First-principles data

Ta5W2 (R-3m) | r2SCAN meta-GGA | density of states N(E) averaged over approximately E_F ± 0.2 eV: 0.912 states/eV per atom
MgZn6Se7 (R3m), neutral Se vacancy (site 7 of 7), 42-atom cell | r2SCAN0 | calculated widest band gap in the vicinity of the Fermi level: 3.243 eV | calculated highest occupied to lowest unoccupied eigenvalue gap: 3.243 eV
Li8N2Te (I41md), Cl substituting for Te, 1 in 4 | WC (remark: doubtful: the moment doesn't fit the electron count, so bands are partly filled on this k-mesh) | cell spin magnetic moment: 0.889 μB | highest spin magnetic moment among all atomic sites: 0.128 μB
Ba4HfRu3O12 (R-3m) | N12 | net magnetic moment μ: 0.19 μB/atom
Nb4AlSnC2 (P-6m2), Si atom occupying a C lattice site, 1 out of 8 | PET-OMat-S (machine-learned potential) | ΔE_sub: 2.44 eV
YSc4N5 (C2/m), (100) slab, 13.9 Å thick | DFT (PBEsol) | E_vac − E_VBM: 3.85 eV
LaNi9In2 (P4/mbm), (100) surface, 4.1 Å film | optPBE-vdW (remark: doubtful: it includes the strain energy of another functional's geometry) | surface energy γ: 1.67 J/m2
Ti2NbSn (Ama2), (110) slab, 4.3 Å thick | PET-OMat-S (machine-learned potential) | surface energy γ: 1.55 J/m2
BaFe2Al9 (P6/mmm), Pt atom occupying a Fe lattice site, 1 out of 4 | HISS | density of states N(E) averaged over approximately E_F ± 0.4 eV: 0.301 states/eV per atom
Y5SbBi4 (Immm), neutral Bi-site vacancy (site 2 of 2), supercell size: 30 atoms, reference: pure elements | SevenNet-l3i5 (machine-learned potential) | defect formation energy: 2.60 eV
TaO2 (tantalum dioxide) (P21/c) | r2SCAN meta-GGA | calculated bandgap energy: 0.27 eV [measured: TaO2 (P42/mnm): band gap = 0.3 eV (film, spectroscopic ellipsometry)]
IrGa2 (P-62m) | vdW-DF-cx | density of states N(E) averaged over approximately E_F ± 0.4 eV: 0.319 states/eV per atom
WPdAu3 (Cm) | EAM (force field) | shear modulus (VRH average): 31.93 GPa | aggregate Young's modulus Y (VRH): 89.88 GPa | highest Gamma-point phonon wavenumber of the calculated cell: 146.5 1/cm | ΔE_mix vs. I4/m WPd4 and I4/m WAu4: -17.28 meV atom⁻¹ | Voigt-Reuss-Hill Poisson ratio ν_VRH: 0.407 | longitudinal sound velocity v_l (polycrystalline): 3.438 km s⁻¹
ordered Mo0.5W0.5Se3 (Amm2) | r2SCAN+rVV10 | crystal density: 6.422 g/cc | mean distance to the closest neighbouring atom: 2.385 angstrom | lattice parameter a: 4.896 angstrom | lattice parameter b: 4.807 angstrom | unit-cell edge length c: 16.56 angstrom | mean Mo–neighbor distance (5 nearest neighbors): 2.468 angstrom
Bi2O2ClBr, neutral Br-on-Cl antisite in a sheet, under -2% of biaxial strain in its plane, 24-atom cell, from the pure elements | WC (remark: doubtful: it includes the strain energy of another functional's geometry) | defect formation energy: 0.24 eV
RuZn4 (I4/m), (110) slab, 8.8 Å thick | r2SCAN meta-GGA | mean distance to the closest neighbouring atom: 2.556 angstrom | geometric slab thickness excluding atomic radii: 7.723 angstrom | closest atom–atom distance: 2.480 angstrom
W2MoCrN4 (P-6m2), (11-20) slab, 7.0 Å thick | r2SCAN meta-GGA | mean distance to the closest neighbouring atom: 2.051 angstrom | geometric slab thickness excluding atomic radii: 5.593 angstrom | closest atom–atom distance: 1.917 angstrom
HfCrRuAl (F-43m), Ti atom occupying a Cr lattice site, 1 out of 8 | r2SCAN meta-GGA | ΔE_sub: 0.61 eV
Nb3Rh (Fm-3m), (110) slab, 4.5 Å thick | HISS+SOC | density of states N(E) averaged over approximately E_F ± 0.2 eV: 0.580 states/eV per atom
AgAuIn2Te8 (P-1) | MACE-MPA-0 (machine-learned potential) | Debye temperature derived from elastic moduli: 133.8 K
BeZn3S2Se2 (R3m), (11-20) slab, 7.6 Å thick | SG4 | E_vac − E_VBM: 5.85 eV
ordered Ag3In0.5Al0.5 (R-3), Pb atom occupying an In lattice site, 1 out of 4 | DFT (PBEsol) | density of states N(E) averaged over approximately E_F ± 0.4 eV: 0.269 states/eV per atom
CaAg5 (F-43m), neutral Ag-site vacancy (16-fold site), 24-atom simulation cell | r2SCAN meta-GGA | mean radial displacement of the defect's first coordination shell (positive outward): 0.009 angstrom | greatest distance moved by any host atom: 0.051 angstrom
Pd6CuGa (P4/mmm), neutral N interstitial, 32-atom simulation cell | r2SCAN meta-GGA (remark: doubtful: the cells may differ in a second way, such as a distortion that only some of them made, so their differences needn't come from the stated change) | density of states N(E) averaged over approximately E_F ± 0.4 eV: 0.797 states/eV per atom
TiPtCoCu (P21/m) | BLYP (remark: doubtful: it includes the strain energy of another functional's geometry) | ΔE_mix vs. P21/m TiPtCu2 and P21/m TiPtCo2: 28.84 meV atom⁻¹
Sn4PtS8Se2 (Cm) | rVV10 | electron band mass: 0.59 m_e
Sr3V2O8 (strontium orthovanadate) (R-3m), Ni atom occupying a vanadium lattice site, 1 out of 4 | r2SCAN+rVV10 | cell spin magnetic moment: 5 μB | highest spin magnetic moment among all atomic sites: 2.183 μB
B3P2Sb (Imm2), Ge substituting for B (next to 3 P and 1 Sb), 1 in 27 | HSE06 hybrid DFT | calculated widest band gap in the vicinity of the Fermi level: 1.046 eV | calculated highest occupied to lowest unoccupied eigenvalue gap: 0.000 eV
ordered RbCl0.75Br0.25 (I4/mmm), Ba atom occupying a Rb lattice site (next to 2 Br and 4 Cl), 1 out of 16 | WC | ΔE_sub: 0.92 eV
Ca5Au2 (P-1), Sr substituting for Ca (3-fold site), 1 in 20 | DFT (PBEsol) | density of states N(E) averaged over approximately E_F ± 0.4 eV: 0.840 states/eV per atom
NaIrPb2O6 (R3), vanadium atom occupying a Pb lattice site (site 1 of 2), 1 out of 6 | optB86b-vdW | density of states N(E) averaged over approximately E_F ± 0.4 eV: 0.442 states/eV per atom
FeP4 (iron tetraphosphide), slab model of the (110) surface, about 9 Å thick, with arsenic in place of the outermost phosphorus | DFT (PBEsol) | E_vac − E_VBM: 4.98 eV